Calculated properties

YAl3Ga2N6 in P3m1
functional: r²SCAN
hole effective mass mh* harmonically averaged over directions: 0.582 m₀

W7CrN8 in P3m1
functional: rSCAN
DOS within ~0.4 eV of EF: 0.367 states/eV per atom

GaAl3N4 in Pm, +2% biaxial strain in the (010) plane, other dimensions held
functional: HSE06@PBE
calculated Eg (direct): 4.456 eV
observed: GaAl3N4 (alloy, P63mc): band gap 5.2 eV (film, doped, 295 K, photoluminescence)

AlMoCo6 in P4/mmm
functional: PET-OMat-S (machine-learned potential)
formation energy from the elements: -0.1 eV/atom

GeSi5 in Pm
functional: GGA-PBEsol
calculated band gap: 0.4 eV

rock-salt MnTe in Fm-3m
functional: GGA-PBE
remark: not the ground state
density ρ: 6.405 g/cm³
mean nearest-neighbor separation: 2.871 Å
a-axis lattice constant: 5.742 Å
average distance from the Mn site to its 6 nearest neighbors: 2.871 Å
observed: a = 6.03 Å (B1, high-temperature modification, stable above 1040 C); MnTe (hexagonal, P63/mmc): density 6 g/cm³ (298 K)

AuAg9In2 in Cmmm
functional: optB88-vdW
volume per atom: 18 Å^3/atom

RuIr3O8 in R-3, -2.4% biaxial strain in the (0001) plane
functional: MACE-MPA-0 (machine-learned potential)
E_strain: 17.76 meV atom⁻¹
mean in-plane stress (negative in compression): -12.16 GPa

Zn2Ga3AlO8 in R-3m, -0.75% biaxial strain in the (0001) plane
functional: GGA-PBEsol
volume per atom: 10 Å^3/atom

wurtzite InN
functional: GGA-PBE
compression modulus: 121 GPa
observed: bulk modulus 140 GPa (wurtzite, X-ray)

MgHfFe2Pt2 in Imm2, +2% biaxial strain in the (001) plane, other dimensions held
functional: GGA-PBE
mean nearest-neighbor separation: 2.659 Å
shortest Pt–neighbor distance in the first coordination shell: 2.586 Å
distance from Pt to its farthest first-shell neighbor: 3.119 Å

Cd2ZnS2Se in P3m1, +2.25% shear strain between [0001] and [1-100]
functional: HSE06@PBE
calculated band gap: 1.4 eV

PbSi3 in P3m1
functional: GGA-PBE
minimum optical phonon frequency ω_min at the Γ point (imaginary modes negative): 56.51 cm-1

MgCdZn2O4 in P3m1
functional: GGA-PBE
elastic stiffness constant C33: 184.4 GPa
elastic stiffness constant C44: 27.46 GPa
Voigt-Reuss-Hill Poisson ratio ν_VRH: 0.365
longitudinal sound velocity vl (polycrystalline): 5.539 km s⁻¹
speed of sound (shear waves, polycrystal): 2.555 km s⁻¹
θD from elastic constants: 360.6 K

W2TaSi6 in Fmmm
functional: GGA-PBE
DOS within ~0.2 eV of EF: 0.267 states/eV per atom

ZnAl2O4 spinel in Fd-3m, -2.4% biaxial strain in the (001) plane
functional: rSCAN
remark: doubtful
hole effective mass mh* harmonically averaged over directions: 1.010 m₀

D022 TaPd3 in I4/mmm
functional: GGA-PBE
volume per atom: 16 Å^3/atom
observed: volume 15.01 Å³/atom (diffraction)

GaLuO3 in R-3
functional: PW91
calculated band gap: 3.5 eV

ZrBr in R-3m, +0.8% biaxial strain in the (0001) plane
functional: vdW-DF-cx
remark: doubtful
DOS within ~0.2 eV of EF: 0.182 states/eV per atom

antiperovskite Sc3AlC in Pm-3m
functional: PET-OMat-S (machine-learned potential)
longitudinal sound velocity vl (polycrystalline): 8.077 km s⁻¹
speed of sound (shear waves, polycrystal): 5.060 km s⁻¹
θD from elastic constants: 628.8 K

Mn2AlGa2 in Cmmm
functional: MACE-MPA-0 (machine-learned potential)
VRH shear modulus G: 37.75 GPa
E_VRH: 100.7 GPa
Voigt-Reuss-Hill Poisson ratio ν_VRH: 0.334
longitudinal sound velocity vl (polycrystalline): 4.837 km s⁻¹
speed of sound (shear waves, polycrystal): 2.417 km s⁻¹
θD from elastic constants: 333.4 K

γ-Sn3N4, +5.4% shear strain between [110] and [001]
functional: GGA-PBE
E_strain: 15.44 meV atom⁻¹
shearing stress: 6.660 GPa

ordered In0.5Al0.5N in P3m1, on the lattice of InGaN2
functional: B3LYP
calculated band gap: 2.4 eV
observed: In0.5Al0.5N (alloy, wurtzite, P63mc): optical gap 2.56 eV (film, sputtered on sapphire, degenerate n-type 10^20-10^21 cm-3, Burstein-Moss shifted)

CoAl4 in I4/mmm
functional: DFT-LDA
DOS within ~0.2 eV of EF: 0.436 states/eV per atom

ZrHfSiO6 in P2
functional: GGA-PBEsol
calculated band gap: 4.7 eV

rhombohedral GdCr3B4O12
functional: PBE+U
max. atomic spin moment ms: 6.850 μB

Fe2Co3PtNi2 in Pmmm, -2% biaxial strain in the (001) plane
functional: EAM (force field)
volume per atom: 11 Å^3/atom

GaAl6P7 in R3m
functional: MACE-MPA-0 (machine-learned potential)
VRH shear modulus G: 43.73 GPa
E_VRH: 113.5 GPa
elastic stiffness constant C11: 163.7 GPa
elastic stiffness constant C12: 64.85 GPa
elastic stiffness constant C13: 52.24 GPa
elastic stiffness constant C33: 174.3 GPa

vacancy-ordered double perovskite Rb2SnBr6 in Fm-3m, -1.5% biaxial strain in the (001) plane
functional: r²SCAN
density ρ: 4.172 g/cm³
mean nearest-neighbor separation: 2.869 Å
shortest Rb–neighbor distance in the first coordination shell: 3.746 Å
distance from Rb to its farthest first-shell neighbor: 3.803 Å
out-of-plane strain normal to (001): 1.522 %

Sb2Sr2CaFe2O8 in I4/mmm
functional: HSE
magnetic moment per atom: 0.6 μB/atom

Ge2BiGaS5 in P3m1
functional: rev-vdW-DF2
a-axis lattice constant: 3.800 Å
lattice constant c: 15.27 Å
density ρ: 5.080 g/cm³
mean nearest-neighbor separation: 2.626 Å
shortest S–neighbor distance in the first coordination shell: 2.437 Å
distance from S to its farthest first-shell neighbor: 2.974 Å

CdGeI6, two-dimensional structure, +1.6% biaxial strain in its plane
functional: GGA-PBEsol
mean nearest-neighbor separation: 2.783 Å
out-of-plane distance between the outermost atoms: 3.253 Å
shortest I–neighbor distance in the first coordination shell: 2.758 Å
distance from I to its farthest first-shell neighbor: 2.956 Å